Computed values

Calculations on Mg6Ga3Si2Ge (C2) (-2.4% biaxial strain in the (001) plane) with PET-OMAD-S (machine-learned potential) yield an E_strain of 8.825 meV per atom and an average in-plane stress (σxx + σyy)/2 (tensile > 0) of -3.207 GPa.
Calculations on ZrVC (P21/m) with PBEsol+DMFT yield a largest long-lived d-shell local moment in the paramagnetic state of 0.317 Bohr magnetons, a largest instantaneous d-shell magnetic moment of 1.818 Bohr magnetons and an effective mass enhancement of 1.249.
With PET-OMAD-S (machine-learned potential), we obtain for CuAlSnSe4 (I-4) (+2% biaxial strain in the (001) plane, other dimensions held) (remark: without LO-TO splitting) a top zone-centre optical mode of 331 1/cm.
Calculations on Ti3CuAl2 (Pm) with DFT-PBEsol yield an a of 4.683 Å, a b-axis lattice constant of 2.907 Å, a c lattice constant of 6.798 Å, a density of 4.723 g/cc, a mean nearest-neighbour distance of 2.659 Å and a lattice parameter β (conventional cell) of 97.22 degrees.
With DFT-PBEsol, we obtain for Mg3Zn2O5 (C2/m) a Voigt–Reuss–Hill shear modulus of 98.34 GPa, an E_Hill of 246.9 GPa, a Poisson's ratio (Hill) of 0.255, a longitudinal wave speed cL in a polycrystal of 7.768 km s⁻¹ and an aggregate shear-wave velocity VS of 4.452 km s⁻¹.
Calculations on MgBeZn2O4 (I-42m) with DFT-r2SCAN yield a V/N of 10 A^3/atom.
With DFT-PBEsol, we obtain for Mg2Cd2Zn2SeS5 (P1) an electron effective mass of 0.17 m0.
With DFT-PBEsol, we obtain for RhPdCuAl (F-43m) (remark: without LO-TO splitting) a top zone-centre optical mode of 290 1/cm.
With r2SCAN+SOC, we obtain for Tl3VSeS3 (R3m) (remark: doubtful) an electron effective mass of 1.28 m0.
With DFT-r2SCAN, we obtain for Sc2SiSe (P4/mmm) a ρph(300 K) in the ab plane of 20.43 μΩ·cm, a phonon-limited resistivity along the c axis at 300 K of 17.09 μΩ·cm, an electron-phonon interaction constant lambda of 0.146 and a mean free path of electrons at 300 K of 18.31 nm.
Calculations on Ti2MoAlN2 (Imm2) (at 12 GPa) with HISS yield a calculated energy gap of 0.0 eV.
With DFT-r2SCAN, we obtain for ScAuO3 (Cmmm) a ΔHf of -2.0 eV/atom.
Calculations on YTi2Al6 (P6/mmm) with MS-B86bl yield a DOS near EF (about ±0.2 eV) of 0.516 states/eV per atom.
With MACE-MPA-0 (machine-learned potential), we obtain for Ag2Sn3 (P-3m1) (on the lattice of Ag2In3) (remark: without LO-TO splitting) a top zone-centre optical mode of 138 1/cm.
With DFT-r2SCAN, we obtain for YBS3 (C2/m) a low-frequency dielectric constant of 14.
With SG4, we obtain for Mg3HgSSe3 (Amm2) an aggregate shear-wave velocity VS of 1.828 km s⁻¹ and a Debye temperature from elastic wave velocities of 207.6 K.
With mBJ, we obtain for YTeF (R-3m) a calculated minimum vertical band gap of 1.443 eV.
With PET-OMAD-S (machine-learned potential), we obtain for Zr2ZnIn (Pmmm) a Voigt–Reuss–Hill shear modulus of 42.79 GPa, an E_Hill of 112.3 GPa, a Poisson's ratio (Hill) of 0.312, a longitudinal wave speed cL in a polycrystal of 4.511 km s⁻¹, an aggregate shear-wave velocity VS of 2.356 km s⁻¹ and a Debye temperature from elastic wave velocities of 291.4 K.
As measured, BaZrO3 (Pm-3m) has a volume of 14.73 Å³/atom (diffraction). Calculations on BaZrO3 (I4/mcm) with DFT-HSE06 yield a V/N of 15 A^3/atom.
With DFT-r2SCAN, we obtain for Cs3RbPd2H8 (P-4) a low-frequency dielectric constant of 6.
With DFT-r2SCAN, we obtain for Sn2SiGeO8 (I-4m2) a lowest zone-centre optic mode frequency (negative when imaginary) of 114.7 1/cm, a mean high-frequency relative permittivity of 3.823, a zero-frequency electronic refractive index (directional average) of 1.955 and a birefringence Δn (ne − no) of 0.056.
Calculations on RbK3Na4S4 (I4mm) (+1.8% shear strain between [100] and [001]) with DFT-r2SCAN yield a mean nearest-neighbour distance of 2.931 Å, a minimum distance from S to its nearest neighbors of 2.774 Å and a d_max from S to its first coordination shell of 3.438 Å.
Calculations on HfZr3Ir4As4 (P-43m) with DFT-HSE06 yield a ΔHf of -1.1 eV/atom.
Calculations on Li3LuBr6 (R3) with rSCAN (remark: doubtful: it includes the strain energy of another functional's geometry) yield a ΔHf of -2.0 eV/atom.